First-principles data

With DFT (PBEsol), we obtain for alpha-calcium metal a density of states within about 0.2 eV of the Fermi level of 1.245 states/eV per atom, a mean Fermi velocity of 3.505 10⁵ m/s, a Drude plasma energy (mean over directions) of 4.099 eV and a resistivity times mean free path, ρλ (mean over directions) of 11.93 10⁻¹⁶ Ω m².
Calculations on cubic tantalum(IV) carbide (+3.6% uniaxial strain along [001]) with DFT (r2SCAN) yield a density of states within about 0.2 eV of the Fermi level of 0.312 states/eV per atom, a mean Fermi velocity of 9.743 10⁵ m/s, a Drude plasma energy (mean over directions) of 8.279 eV, a Drude plasma energy (in the basal plane) of 8.385 eV, a Drude plasma energy (along c) of 8.061 eV and a resistivity times mean free path, ρλ (mean over directions) of 7.141 10⁻¹⁶ Ω m². Experiment gives unstrained TaC (Fm-3m) a plasma energy of 7.9 eV (fit to optical phase data).
Calculations on hcp hafnium metal [P6₃/mmc] (+6.75% shear strain between [1-100] and [11-20]) with DFT (PBEsol) yield a density of states within about 0.2 eV of the Fermi level of 0.899 states/eV per atom, a Drude plasma energy (mean over directions) of 4.264 eV, a resistivity times mean free path, ρλ (mean over directions) of 12.43 10⁻¹⁶ Ω m², an energy relative to the unstrained cell of 17.26 meV/atom and a shear stress of 3.737 GPa.
With WC, we obtain for Rh [Fm-3m] (at 10 GPa) a density of states within about 0.2 eV of the Fermi level of 1.201 states/eV per atom and a mean Fermi velocity of 6.480 10⁵ m/s.
With DFT (PBEsol), we obtain for fcc palladium (+2.25% biaxial strain in the (001) plane, other dimensions held) a density of states within about 0.2 eV of the Fermi level of 2.238 states/eV per atom, a mean Fermi velocity of 2.813 10⁵ m/s, a Drude plasma energy (mean over directions) of 7.149 eV, a Drude plasma energy (in the basal plane) of 7.142 eV, a Drude plasma energy (along c) of 7.164 eV and a resistivity times mean free path, ρλ (mean over directions) of 4.162 10⁻¹⁶ Ω m². Experiment gives unstrained Pd (Fm-3m) a plasma energy of 5.5 eV and a plasma energy of 5.46 eV (Drude fit by eye to infrared optical constants).
With DFT (r2SCAN), we obtain for Ni₃O [P6₃22] a density of states within about 0.2 eV of the Fermi level of 0.865 states/eV per atom, a spin polarisation near the Fermi level of -84.89 % and a largest spin moment on one atom of 0.960 μB.
Calculations on lanthanum hexaboride [Pm-3m] with DFT (LDA) yield a density of states within about 0.2 eV of the Fermi level of 0.135 states/eV per atom.
Calculations on CrB-type niobium monoboride with DFT (PBE) yield a density of states within about 0.2 eV of the Fermi level of 0.237 states/eV per atom and a mean Fermi velocity of 5.887 10⁵ m/s.
With revPBE, we obtain for RhAl₃ [Pm-3m] a density of states within about 0.2 eV of the Fermi level of 0.310 states/eV per atom.
Calculations on RhAl [P63/mmc] with DFT (LDA) yield a density of states within about 0.2 eV of the Fermi level of 0.654 states/eV per atom and a mean Fermi velocity of 5.156 10⁵ m/s.
Calculations on TiAu₂Al [Fm-3m] with DFT (PBEsol) yield a density of states within about 0.2 eV of the Fermi level of 0.583 states/eV per atom, a shear modulus (Hill average) of 30.10 GPa, a Young's modulus (Hill average) of 84.90 GPa, an elastic constant C11 of 167.2 GPa, an elastic constant C12 of 152.3 GPa and an elastic constant C44 of 68.82 GPa.
Calculations on HgS [P63/mmc] with LAK yield a density of states within about 0.2 eV of the Fermi level of 0.135 states/eV per atom.
Calculations on TiNbN [P3m1] with DFT (PBEsol) yield a density of states within about 0.2 eV of the Fermi level of 0.319 states/eV per atom, a mean Fermi velocity of 2.863 10⁵ m/s, a shear modulus (Hill average) of 111.9 GPa, a Young's modulus (Hill average) of 288.7 GPa, an elastic constant C11 of 419.7 GPa and an elastic constant C12 of 146.0 GPa.
Calculations on Pt₂CuAl [P3m1] (on the lattice of Ag2CuAl) with DFT (PBEsol) yield a density of states within about 0.2 eV of the Fermi level of 0.415 states/eV per atom, a mean Fermi velocity of 5.715 10⁵ m/s, a Drude plasma energy (mean over directions) of 5.305 eV, a Drude plasma energy (in the basal plane) of 6.062 eV, a Drude plasma energy (along c) of 3.309 eV and a resistivity times mean free path, ρλ (mean over directions) of 13.16 10⁻¹⁶ Ω m².
Calculations on rock-salt yttrium monosulphide with DFT (PBE) yield a density of states within about 0.2 eV of the Fermi level of 0.465 states/eV per atom, a mean Fermi velocity of 8.567 10⁵ m/s, a Drude plasma energy (mean over directions) of 6.753 eV and a resistivity times mean free path, ρλ (mean over directions) of 9.954 10⁻¹⁶ Ω m².
Calculations on LaAu2B2 [I4/mmm] with r²SCAN+rVV10 yield a density of states within about 0.2 eV of the Fermi level of 0.296 states/eV per atom, a Drude plasma energy (mean over directions) of 4.844 eV, a Drude plasma energy (in the basal plane) of 4.645 eV, a Drude plasma energy (along c) of 5.219 eV, a resistivity times mean free path, ρλ (mean over directions) of 15.03 10⁻¹⁶ Ω m² and a resistivity times mean free path, ρλ (in the basal plane) of 16.48 10⁻¹⁶ Ω m².
Calculations on YGa₂ [P6/mmm] (+2.4% biaxial strain in the (0001) plane) with DFT (PBE) yield a density of states within about 0.2 eV of the Fermi level of 0.491 states/eV per atom and a mean Fermi velocity of 5.873 10⁵ m/s.
With DFT (PBE), we obtain for AlAg [P3m1] a density of states within about 0.2 eV of the Fermi level of 0.282 states/eV per atom and a mean Fermi velocity of 8.324 10⁵ m/s.
Calculations on hexagonal vanadium disilicide with DFT (PBE) yield a density of states within about 0.2 eV of the Fermi level of 0.588 states/eV per atom.
With DFT (PBE), we obtain for NiAs-type PtSb [P6₃/mmc] a density of states within about 0.2 eV of the Fermi level of 0.442 states/eV per atom and a mean Fermi velocity of 8.045 10⁵ m/s.
Calculations on γ''-iron mononitride with DFT (r2SCAN) yield a density of states within about 0.2 eV of the Fermi level of 0.537 states/eV per atom and a mean Fermi velocity of 4.101 10⁵ m/s.
Calculations on rutile iridium(IV) oxide (+2.4% biaxial strain in the (001) plane) with DFT (LDA) yield a density of states within about 0.2 eV of the Fermi level of 0.504 states/eV per atom, an energy relative to the unstrained cell of 18.09 meV/atom and a mean in-plane stress, positive in tension of 11.20 GPa.
With r²SCAN+rVV10, we obtain for TiMoCu2 [P-6m2] (on the lattice of TiTaCu2) a density of states within about 0.2 eV of the Fermi level of 1.037 states/eV per atom.
With DFT (PBEsol), we obtain for YAuSn [P63mc] a density of states within about 0.2 eV of the Fermi level of 0.147 states/eV per atom, a Drude plasma energy (mean over directions) of 1.851 eV, a Drude plasma energy (in the basal plane) of 2.062 eV, a Drude plasma energy (along c) of 1.333 eV, a resistivity times mean free path, ρλ (mean over directions) of 77.07 10⁻¹⁶ Ω m² and a resistivity times mean free path, ρλ (in the basal plane) of 65.83 10⁻¹⁶ Ω m².